[DFT (PBE)] cubic W-Re compound WRe (Pm-3m): calculated bandgap = 0.00 eV
[DFT (PBE)] monoclinic strontium hafnium ruthenium oxide (Sr2HfRuO6) (C2/m), +0.5% biaxial strain in the (100) plane: calculated bandgap = 0.00 eV
[HSE06@PBE] monoclinic HfGeSiN4 (Pm): calculated bandgap = 3.25 eV
[hybrid DFT (HSE06)] tetragonal sodium manganese arsenide (NaMnAs) (P4/nmm): calculated bandgap = 1.53 eV
[TPSS] tetragonal BaNi2PAs (P4mm), spins ferromagnetic: calculated bandgap = 0.00 eV
[DFT (PBE)] orthorhombic Ru-Cu compound Ru3Cu (Pmm2): calculated bandgap = 0.00 eV
[RPBE] tetragonal ZrO2, -1.2% uniaxial strain along [001]: calculated bandgap = 3.88 eV [expt.: unstrained ZrO2 (tetragonal, P42/nmc): band gap 5.8 eV]
[DFT (PBEsol)] monoclinic Pt2Ni2GeSi3 (Pm), +1% uniaxial strain along [010]: calculated bandgap = 0.00 eV
[DFT (r2SCAN)] monoclinic HgMg7S6Se2 (Cm): calculated bandgap = 2.27 eV
[GLLB-SC] trigonal WMoSTe3 (P3m1), +2% uniaxial strain along [1-100]: calculated bandgap = 0.40 eV
[WC] trigonal CaTiO2S (P3m1), on the lattice of CaTiO2Se: calculated bandgap = 1.08 eV
[DFT (PBE)] orthorhombic Mn-Zn compound MnZn3 (Cmmm) (remark: not the ground state): calculated bandgap = 0.00 eV
[DFT (PBEsol)] monoclinic hafnium titanium iridium silicide (HfTi2IrSi4) (Pm), +1.2% biaxial strain in the (001) plane: calculated bandgap = 0.00 eV
[optB88-vdW] monoclinic As4S3Te3 (C2/m): calculated bandgap = 0.00 eV
[vdW-DF2] orthorhombic Hf-Ti-Ni-Sn compound HfTi2Ni3Sn3 (Imm2), +1.6% uniaxial strain along [001]: calculated bandgap = 0.45 eV
[DFT (PBEsol)] tetragonal lithium gallium sulfide (LiGaS2) (P-4m2): calculated bandgap = 2.11 eV [expt.: LiGaS2 (Pna21): band gap 4.15 eV]
[PBE0@PBE] orthorhombic CsCdF2I (Pmmm), -0.5% biaxial strain in the (001) plane: calculated bandgap = 3.92 eV
[RPBE+D3] PbSiCl6 (C2), +2.4% uniaxial strain along [100], other dimensions held: calculated bandgap = 3.67 eV
[hybrid DFT (HSE06)] PbSrHf2O6 (Pmm2): calculated bandgap = 4.63 eV
[PBE+D4] trigonal copper aluminum gallium oxide (Cu2AlGaO4) (P-31m): calculated bandgap = 1.42 eV [expt.: CuAl0.5Ga0.5O2 (alloy, R-3m): band gap 2.84 eV (optical absorption)]
[PBEsol+D3(BJ)] trigonal Al3NP2 (P3m1), on the lattice of Ga3NP2 (remark: doubtful: the gap is so narrow that the bands may be crossed or inverted): calculated bandgap = 0.04 eV
[HSE06@PBE] Al2PAs (R3m): calculated bandgap = 2.05 eV
[HSE06@PBE] alpha-SnS: calculated bandgap = 1.23 eV [expt.: band gap 1.01 eV (powder, diffuse reflectance spectroscopy)]
[WC] SrSi6N8 (Imm2): calculated bandgap = 3.17 eV [expt.: band gap 3.6 eV (powder, diffuse reflectance edge)]
[DFT (PBEsol)] Rb5CuSe3 (P-62m), +3% biaxial strain in the (11-20) plane: calculated bandgap = 0.26 eV
[LAK] rhombohedral scandium indium nitride (ScInN2) (R-3m): calculated bandgap = 2.45 eV
[HSE06@PBE] GaAlN2 (P3m1), +1.5% uniaxial strain along [0001]: calculated bandgap = 3.68 eV
[GW (G0W0 from PBEsol)] orthorhombic SrCaPI (Pmm2): calculated bandgap = 1.73 eV
[rVV10] tetragonal cadmium tin magnesium selenide (Cd3Sn2MgSe6) (P4mm): calculated bandgap = 0.00 eV
[HSE06@PBE] monoclinic CsHSO4, -1.6% uniaxial strain along [100]: calculated bandgap = 7.58 eV
[GW (G0W0 from PBE)] SnGeO4 (P-421m): calculated bandgap = 1.96 eV
[optB88-vdW] hexagonal tungsten nitride (WN2) (P-6m2), +1% uniaxial strain along [1-100]: calculated bandgap = 1.09 eV